According to r2SCAN+rVV10, monoclinic KFe3O6 (space group C2/m) has a cell volume per atom of 14.0 Å³ per atom. At the r²SCAN level, monoclinic Li2CrO3 (space group C2/m) shows a heat of formation of -2.26 eV/atom. At the DD-r2SCANH with spin-orbit coupling level, tetragonal Na3AuO2 (space group P4_2/mnm) shows a lowest direct band-to-band transition energy minus band gap in DD-r2SCANH of 0.00 eV. According to HSE06, orthorhombic MnBrCl (space group Pmn2_1) has a maximum atomic magnetic moment μ_max of 4.49 μ_B, a μ0M of 0.00 T and a magnetic energy difference ΔE = E_other − EFM (lowest-energy other order) of -30 meV per magnetic atom. According to r2SCAN+rVV10, tetragonal Na2Mn5As4 (space group I-42m) has a maximum atomic magnetic moment μ_max of 4.28 μ_B, a μ0M of 0.25 T and a magnetic energy difference ΔE = E_other − EFM (lowest-energy other order) of -369.3 meV per magnetic atom. According to r2SCAN+rVV10, orthorhombic ordered ThBr0.5Cl3.5 (space group Imm2) has a total magnetic moment per atom of 0.00 Bohr magnetons per atom. According to r²SCAN, rhombohedral EuZr2NbN4 (space group R-3m) has a theoretical band gap Eg of 0.00 eV. Measurements on NaLaMgWO6 (C2/m) find a volume of 12.05 Å³/atom (diffraction). According to r²SCAN, monoclinic NaLaMgWO6 (space group C2/m) has a cell volume per atom of 12.0 Å³ per atom. At the r²SCAN level, orthorhombic Mn3RuH (space group Cmcm) shows a heat of formation of -0.09 eV/atom. At the r2SCAN+U level, Sr3V2P2O6 (space group C2/m) shows a calculated density of 4.02 g cm⁻³. At the PBE level, tetragonal Ba2BC2 (space group I4/mmm) shows a cell volume per atom of 21.3 Å³ per atom. At the HSE06 level, Rb2CuFeCl6 (space group Fm-3m) shows an Eg^HSE06 of 1.67 eV. At the r²SCAN level, tetragonal Ca12Ni2Sn3 (space group I4/mmm) shows a calculated density of 3.08 g cm⁻³, an energy relative to competing phases of 52 meV/atom, a cohesive energy of 2.97 eV/atom and a density of states at the Fermi level of 0.30 per eV per atom. According to r²SCAN, monoclinic Li2Mn3O(BO3)2 (space group Cc) has a theoretical Eg (direct) of 2.10 eV. According to r²SCAN, trigonal Ba2LaAl2NbO9 (space group P-3m1) has a calculated density of 6.43 g cm⁻³, an energy relative to competing phases of 48 meV/atom and a cohesive energy of 6.46 eV/atom. According to PBE, tetragonal europium(II) molybdate (EuMoO4) (space group I4_1/a) has a heat of formation of -2.57 eV/atom.